tetragonal BiSn₄PTe₄ (I4, #79) by r2SCAN meta-GGA → net magnetic moment 0.00 μB per atom
rhombohedral PbBiAsF₂ (R3m, #160) by rev-vdW-DF2 → formation energy -1.41 eV per atom
orthorhombic RuBe₃ (Pmma, #51) by r2SCAN meta-GGA → volume 9.3 Å³ per atom
cubic SiO₂ (Ia3̄d, #230) by DFT (PBEsol) → formation energy -2.84 eV per atom [observed: SiO2 (phase not stated): formation enthalpy -910.9 kJ/mol (298.15 K, solid)]
rhombohedral MoZnAs₂ (R3m, #160) by HSE06 hybrid DFT → computed band gap 0.30 eV
monoclinic YAu₈Sc₇S₁₆ (Pm, #6) by r²SCANh → formation energy -1.41 eV per atom
strontianite (SrCO₃) (Pnma, #62) by r2SCAN meta-GGA → lattice thermal conductivity along a at 300 K by the Boltzmann equation in r2SCAN 3.50 W/(m K), lattice thermal conductivity along b at 300 K by the Boltzmann equation in r2SCAN 3.53 W/(m K), lattice thermal conductivity along c at 300 K by the Boltzmann equation in r2SCAN 3.49 W/(m K), free path beyond which half of the heat is carried at 300 K by the Boltzmann equation in r2SCAN 12.6 nm, mean lattice thermal conductivity with one isotope of each element at 300 K by the Boltzmann equation in r2SCAN 3.56 W/(m K), share of the heat-carrying phonons' scattering that is by four-phonon collisions at 300 K by the Boltzmann equation in r2SCAN 14.0 % [observed: thermal conductivity 1.34 W/(m K) (polycrystal, 99% dense, 304 K, steady state)]
monoclinic Cs₂RbBi₂NbV₂O₁₂(010) slab (C2/c, #15) by DFT (PBEsol) (remark: perhaps lowered by a distortion) → surface energy 0.46 J/m²
rhombohedral ErBO₃ (R3̄c, #167) by r2SCAN meta-GGA → density 6.53 g/cm³, energy above competing phases 34 meV/atom
Mo2C (Pbcn) by isotropic Eliashberg theory in r²SCAN → superconducting temperature by isotropic Eliashberg theory in r2SCAN 6.8 K [observed: superconducting temperature 2.68 K (by resistivity, on a polycrystal)]
pyrite-type RuS2 (Pa-3) by HSE06 hybrid DFT → net magnetic moment 0.00 μB per atom
tetragonal Na₅Sn₂Bi (P4/mmm, #123) by r²SCAN+rVV10, from the optical spectrum → plasma energy of the free electrons 5.26 eV
orthorhombic ZrSnO₄ (Pca2₁, #29) by r2SCAN meta-GGA → volume 12.2 Å³ per atom
orthorhombic Cd₂ZnGa₃As₃S₃ (Pmm2, #25), donors: 5, acceptors: 5, bias: 0.3 by Kwant, on bands from HSE06 with spin-orbit coupling → tunnelling current at a reverse bias of 0.3 V 5.4 log₁₀ of A/cm², tunnelling resistance at zero bias -5.3 log₁₀ of Ω cm², peak forward tunnelling current 3.9 log₁₀ of A/cm²
hexagonal GdNb₃O₆(112̄2) slab (P6₃22, #182) by r2SCAN meta-GGA (remark: may be polar) → surface energy 1.86 J/m²
Y7ScO12 (R-3), temperature: 300 by Boltzmann equation in the hybrid HSE06 → mean lattice thermal conductivity at 300 K by the Boltzmann equation in HSE06 12.34 W/(m K), lattice thermal conductivity in HSE06 at 300 K in the worst direction 11.1 W/(m K), ratio of the best direction's lattice thermal conductivity to the worst's at 300 K by the Boltzmann equation in HSE06 1.17, mean width of the phonons, as a share of their frequency, at 300 K by the Boltzmann equation in HSE06 1.46 %, share of the lattice thermal conductivity that is tunnelling between modes at 300 K by the Boltzmann equation in HSE06 4.17 %
orthorhombic CaTa₂O₆ (Pbcn, #60) by HSE06, on the structure from r²SCAN, of the electrons alone, at long wavelengths → birefringence in HSE06 0.084, refractive index in HSE06 1.961
tetragonal GaAl₄Sb₄As (I4̄, #82) by r2SCAN meta-GGA → density 4.40 g/cm³, energy above competing phases 13 meV/atom, cohesive energy 3.35 eV/atom
Li2SrSiTe4 (Pnma) by r²SCAN+rVV10 → volume 33.4 Å³ per atom
monoclinic PbDyBi₃Si₃O₁₃ (P2₁, #4) by Boltzmann equation in r²SCAN → mean width of the phonons, as a share of their frequency, in r2SCAN at 300 K 8.2 %
tetragonal RbTlIn₂Se₄ (I422, #97) by r²SCAN+rVV10 → bulk modulus 29 GPa
triclinic Rb₂Si₄O₉ (P1̄, #2) by an optimally tuned hybrid (PBE-based) → tuned share of exact exchange at short range 36.9 %, spread of the Wannier function that it's tuned on 2.16 Å²
rhombohedral ScGa₂RhO₆ (R3̄m, #166) by r2SCAN meta-GGA → formation energy -2.19 eV per atom
BaBeTe2 (C2/c) by r2SCAN meta-GGA → volume 32.0 Å³ per atom
CdAs2 (Pna21), temperature: 300, mass of: Cd, mass: 200.6 by Boltzmann equation in PET-MAD, on a structure that the potential relaxed and DFT didn't, with Cd's mass set to 200.6 → mean lattice thermal conductivity at 300 K by the Boltzmann equation in a learned potential, with one element's mass changed 3.10 W/(m K), lattice thermal conductivity in its best direction at 300 K by the Boltzmann equation in a learned potential, with one element's mass changed 3.42 W/(m K), lattice thermal conductivity in its worst direction at 300 K by the Boltzmann equation in a learned potential, with one element's mass changed 2.82 W/(m K), ratio of the best direction's lattice thermal conductivity to the worst's at 300 K by the Boltzmann equation in a learned potential, with one element's mass changed 1.21, mean lattice thermal conductivity with one isotope of each element at 300 K by the Boltzmann equation in a learned potential, with one element's mass changed 3.14 W/(m K), mean width of the phonons, as a share of their frequency, at 300 K by the Boltzmann equation in a learned potential, with one element's mass changed 1.57 %
orthorhombic LiYSnTe₃ (Imm2, #44) by r²SCAN+rVV10 → density 5.51 g/cm³, energy above competing phases 37 meV/atom, cohesive energy 3.90 eV/atom
LiFeAs (P4/nmm) by r2SCAN meta-GGA → bulk modulus 51 GPa [observed: bulk modulus 57.3 GPa (powder, X-ray diffraction in a helium-loaded diamond anvil cell)]
hexagonal Ba₄Al₈O₁₅ (P6₃22, #182) by r²SCANh → computed band gap 3.51 eV
trigonal Y₂ScC₂ (P3̄m1, #164) by r²SCAN+D4 → bulk modulus 61 GPa
ReB3 (P-6m2) by r2SCAN meta-GGA → computed band gap 0.00 eV
TiAu4 (I4/m) by r2SCAN meta-GGA → density 16.34 g/cm³, energy above competing phases -15 meV/atom, states at Fermi level 0.38 per eV per atom
tetragonal ScTiNi₂ (P4/mmm, #123) by r2SCAN meta-GGA → resistivity at 300 K of a square wire 8 nm wide in r2SCAN 35.7 μΩ cm